Calculated properties

Q: What does r²SCAN give for Au1 Co1 In4 Sr2 (space group Amm2) (remark: doubtful: the k-mesh, or the interpolation on it, may be too coarse)?
A: The unit cell dimension a is 7.898 Å and the lattice parameter c is 11.35 Å.

Task: estimate the r²SCAN result for Ba1 Nb2 O6 (space group Pmma).
Answer: unit cell dimension a 10.51 Å, b-axis lattice constant 3.923 Å, lattice parameter c 6.159 Å, density ρ 5.484 g/cm^3, mean distance to the closest neighbouring atom 2.053 Å and shortest Ba–X distance (X in the first shell) 2.796 Å
In experiments on Ba1 Nb2 O6 (orthorhombic), the density is 5.44 g/cm³ (298 K).

Q: What does r²SCAN give for Co6 Mo1 Ti1 (space group P6̄m2) (-1% biaxial strain in the (0001) plane)?
A: The unit cell dimension a is 4.988 Å, the lattice parameter c is 4.080 Å, the density ρ is 9.397 g/cm^3, the mean distance to the closest neighbouring atom is 2.421 Å, the shortest Mo–X distance (X in the first shell) is 2.495 Å and the largest Mo–ligand distance in the first coordination shell is 2.525 Å.

Task: estimate the PBEsol result for InPS2Se2 (space group P1).
Answer: unit cell dimension a 5.773 Å, b-axis lattice constant 5.785 Å, lattice parameter c 6.073 Å, density ρ 3.976 g/cm^3 and mean distance to the closest neighbouring atom 2.185 Å

Task: estimate the r²SCAN result for Cu3 Ni1 O6 (space group Cmmm).
Answer: unit cell dimension a 7.137 Å, b-axis lattice constant 9.493 Å, lattice parameter c 2.876 Å, density ρ 5.885 g/cm^3 and mean distance to the closest neighbouring atom 1.847 Å

Q: What does r²SCAN give for AgTlO2 (space group R-3m)?
A: The unit cell dimension a is 3.431 Å, the lattice parameter c is 19.20 Å, the density ρ is 8.759 g/cm^3, the mean distance to the closest neighbouring atom is 2.122 Å, the shortest Ag–X distance (X in the first shell) is 2.069 Å and the largest Ag–ligand distance in the first coordination shell is 2.069 Å.
Experimentally, it has a = 3.568, c = 18.818 Å (3-layer polytype, powder).

Q: What does r2SCAN+rVV10 give for Mo2 S3 Se5 Sn2 (space group P3m1)?
A: The unit cell dimension a is 3.572 Å, the lattice parameter c is 24.20 Å, the density ρ is 5.713 g/cm^3 and the mean distance to the closest neighbouring atom is 2.562 Å.

Task: estimate the r²SCAN result for Fe1 Mo1 V6 (space group P4/mmm) (+0.8% biaxial strain in the (001) plane).
Answer: unit cell dimension a 4.213 Å, lattice parameter c 5.930 Å, density ρ 7.216 g/cm^3, mean distance to the closest neighbouring atom 2.563 Å, shortest V–X distance (X in the first shell) 2.549 Å and largest V–ligand distance in the first coordination shell 3.058 Å